First-principles data

[DFT-r2SCAN] Ba3DyRu2O9 (P63/mmc): atomic volume = 15 A^3/atom [experiment: volume 14.48 Å³/atom (diffraction)]